Compound & Space group & Theory & Result & experiment \\
\hline
Ag$_3$(AsF$_6$)Cl$_2$ & C2/m & r2SCAN & heat of formation -1.60 eV atom⁻¹ & - \\
TiAl & Cmcm & r2SCAN & average imaginary part of the interband relative permittivity (800–2500 nm) 26 & - \\
Ti6Sb2S & P-62m & r2SCAN & unscreened plasma energy of the conduction electrons 2.00 eV; unscreened plasma energy (minimum over polarisation directions) 1.71 eV; lowest-energy plasmon 7.66 eV; localized surface plasmon resonance quality factor −ε$_1$/ε$_2$ at 633 nm 0.32; absorptance averaged over the solar spectrum in the opaque limit 42 %; visible light transmittance of a 10 nm film 27 % & - \\
VFe$_4$Ge & C2/m & r2SCAN & V 3d electron count per atom (filled states) 3.9; occupied V 3d band center relative to the Fermi level -2.37 eV; Fe 3d electron count per atom (filled states) 6.8; occupied Fe 3d band center relative to the Fermi level -2.70 eV; Ge 4s electron count per atom (filled states) 1.5; occupied Ge 4s band center relative to the Fermi level -9.79 eV & - \\
Sr$_2$GeS$_8$O$_{28}$ & P2$_1$/c & r2SCAN & S–O nearest-neighbor distance 1.42 Å; Ge–O nearest-neighbor distance 1.86 Å; Sr–O nearest-neighbor distance 2.53 Å & - \\
Tl$_2$NiHfO$_6$ & R3 & r²SCAN+U shifted to the HSE06 gap & theoretical onset–gap separation (E$_{onset}$ − E$_{gap}$) 0.39 eV; E$_{onset}$ (direct absorption, α = 10/μm) 3.09 eV; α at 589 nm (direct transitions only) 0.57 per μm; theoretical maximum power conversion efficiency of a 0.5 μm thick solar cell from direct absorption 15.2 % & - \\
BaSr$_2$O$_3$ & Immm & r2SCAN & hole mass along the b-axis 0.33 m₀ & - \\
CaPtAl$_6$ & P4/mmm & r2SCAN & volume 19.4 Å³ per atom & - \\
Rb$_2$Li$_3$Br$_5$ & C2/m & r²SCAN with spin–orbit coupling & electronic band gap at the r2SCAN+SOC level 5.14 eV & - \\
C$_5$H$_5$N$_3$OS & P2$_1$/c & r²SCAN+rVV10 & volume 10.8 Å³ per atom & volume 11.65 Å³/atom (298 K, diffraction) \\
C$_8$H$_6$BrN$_3$S & P2$_1$/c & r²SCAN+rVV10 & volume 11.5 Å³ per atom & - \\
GdYO3 & Pnma & r2SCAN & highest spin moment in any atom-centred sphere 6.82 μB; splitting between spin-up and spin-down bands averaged over the top 1 eV of filled states 0.017 eV; average spin splitting in the lowest 1 eV of unoccupied states 0.009 eV; ΔE (lowest non-altermagnetic order minus lowest altermagnetic order) 0.1 meV per magnetic atom & - \\
Co$_2$(SO$_4$)$_3$ & P$\bar{1}$ & r²SCAN+U shifted to the HSE06 gap & theoretical onset–gap separation (E$_{onset}$ − E$_{gap}$) 0.04 eV; E$_{onset}$ (direct absorption, α = 10/μm) 2.71 eV; α at 589 nm (direct transitions only) 0.00 per μm; theoretical maximum power conversion efficiency of a 0.5 μm thick solar cell from direct absorption 10.7 % & - \\
Ag$_2$Au & Immm & r2SCAN & DOS(E$_F$) (with SOC) 0.24 per eV per atom & - \\
La$_4$Pd$_{12}$P & I4mm & r2SCAN & plasma frequency 3.01 eV; root-mean-square Fermi velocity 5.41 ×10⁵ m/s; figure of merit ρ$_{0λ}$ 30.4 ×10⁻¹⁶ Ω m²; plasma frequency along the direction where it is lowest 2.99 eV; maximum Drude plasma frequency 3.02 eV; resistivity scaling figure of merit ρλ for the best axis 30.1 ×10⁻¹⁶ Ω m² & - \\
MoPd12In3 & P4/mmm & r2SCAN & magnetization 0.033 T; spin polarization at E$_F$ 20 % & - \\
Y$_2$Pt$_4$ZnAl$_3$ & P$\bar{4}$m2 & r2SCAN & volume-normalized absorption cross section of a small nanosphere in water (400–700 nm) 26 μm²/μm³; volume-normalized absorption cross section of a small nanosphere in water (700–1350 nm) 5.0 μm²/μm³ & - \\
Ti$_2$Co$_2$Pt & Cmcm & r2SCAN & mean Bader effective charge Q$_B$ of Ti 1.41 e; mean Bader effective charge Q$_B$ of Co -0.64 e; mean Bader effective charge Q$_B$ of Pt -1.55 e & - \\
CaInSb & Cmcm & r²SCAN+rVV10 & ε$_2$^inter(3 eV) 21; ε$_2$^inter(5 eV) 6.7 & - \\
PtAg$_3$Au$_{12}$ & P4/mmm & r2SCAN & spectral reflectance R(λ) at 450 nm 47 %; spectral reflectance R(λ) at 550 nm 60 %; spectral reflectance R(λ) at 633 nm 75 %; spectral reflectance R(λ) at 650 nm 77 % & - \\
FeTa$_2$Se$_6$ & C2/m & r²SCAN+rVV10 & average Bader volume of Fe 13.4 Å3; average Bader volume of Ta 13.2 Å3; average Bader volume of Se 26.4 Å3 & - \\
C14H24AuKN2O6S2 & P-1 & r²SCAN+rVV10 & S 3p electron count per atom (filled states) 4.2; DOS-weighted average of E − E$_{VBM}$ over occupied S 3p states -2.85 eV & - \\
orthorhombic GeS & Pnma & r²SCAN+rVV10 & Ge 4s electron count per atom (filled states) 1.8; DOS-weighted average of E − E$_{VBM}$ over occupied Ge 4s states -6.79 eV; Ge 4p electron count per atom (filled states) 2.0; S 3p electron count per atom (filled states) 4.4; DOS-weighted average of E − E$_{VBM}$ over occupied S 3p states -3.56 eV & - \\
LaRhPF & P4/nmm & r2SCAN & perceptual lightness L* 70; redness (a*) 8; b* value -4; chroma C* 9 & - \\